First-principles data

| Crystal | Space group | Theory | Cell volume per atom [Å3/atom] | expt. |
|---|---|---|---|---|
| Mn2GaB2 | Cmmm | SevenNet-l3i5 (machine-learned potential) | 9 | - |
| Hf4NbW3C6 | P1 | GGA-PBEsol | 13 | - |
| alpha-CaH2 | - | GGA-PBEsol | 11 | volume = 12.25 Å³/atom (150 K, diffraction) |
| Tl2S2Te | Cmc21 | r²SCAN | 30 | - |
| BaZnGe | P63/mmc | PET-OMAD-S (machine-learned potential) | 27 | volume = 27.68 Å³/atom (diffraction) |
| KAuCl2 | P63/mmc | GGA-PBEsol | 37 | - |
| Ra2Sn | Fm-3m | HSE | 54 | - |
| Heusler FeCo2In | Fm-3m | r²SCAN | 13 | volume = 11.67 Å³/atom (diffraction) |